Computed values

- CaF2-type cobalt disilicide: PET-OMat-S (machine-learned potential) (remark: without LO-TO splitting) highest zone-center phonon frequency 342 cm-1
- beta-trilithium nitride [P6_3/mmc], -1.5% uniaxial deformation along [1-100]: PBEsol mean transverse strain 0.323 %
- zinc-blende aluminium phosphide: HSE06@PBE theoretical band gap 2.3 eV; vs experiment: band gap 2.45 eV (zincblende, 298 K, indirect)
- rock-salt LaAs [Fm-3m]: r²SCAN volume 30 Å³/atom; vs experiment: volume 29.09 Å³/atom (diffraction)
- cubic barium dichloride: LDA bulk modulus 39 GPa; vs experiment: BaCl2 (Pnma): bulk modulus 47.2 GPa
- CsCl-type SrCd, [001], [110] shear strain component = +2.25%: SevenNet-0 (machine-learned potential) energy relative to the unstrained cell 0.604 meV/atom, shear stress 0.253 GPa
- ZB gallium(III) arsenide, +1.2% uniaxial deformation along [110]: r²SCAN energy relative to the unstrained cell 1.193 meV/atom, uniaxial stress, positive in tension 1.383 GPa
- NaCl-type tin(II) selenide: PBEsol (remark: doubtful) mean Grüneisen parameter at 300 K 2.353
- NaIn [Fd-3m], +2.4% biaxial strain in the (001) plane, other dimensions held: PBEsol density of states within about 0.2 eV of the Fermi level 0.255 states/eV per atom, mean Fermi velocity 7.348 10⁵ m/s, Drude plasma energy (mean over directions) 3.700 eV, Drude plasma energy (in the basal plane) 3.757 eV, Drude plasma energy (along c) 3.583 eV, resistivity times mean free path, ρλ (mean over directions) 28.52 10⁻¹⁶ Ω m²
- Ca2AsBr [R-3m]: PBEsol mean electron effective mass 0.43 m_e
- HfWN [P3m1]: PBE volume 14 Å³/atom
- AuCuAl2 [P3m1]: PBEsol volume 15 Å³/atom
- vacancy-ordered double perovskite Rb2SnCl6 [Fm-3m]: MACE-MPA-0 (machine-learned potential) volume 32 Å³/atom; vs experiment: volume 28.94 Å³/atom (diffraction)
- KNa3F4 [Pm-3m]: PBE0@PBE theoretical band gap 8.6 eV
- B2 rhodium aluminide: LDA (remark: without LO-TO splitting) highest zone-center phonon frequency 295 cm-1
- antifluorite Rb2S [Fm-3m], at 4 GPa: revPBE+D3(BJ) theoretical smallest direct gap 3.229 eV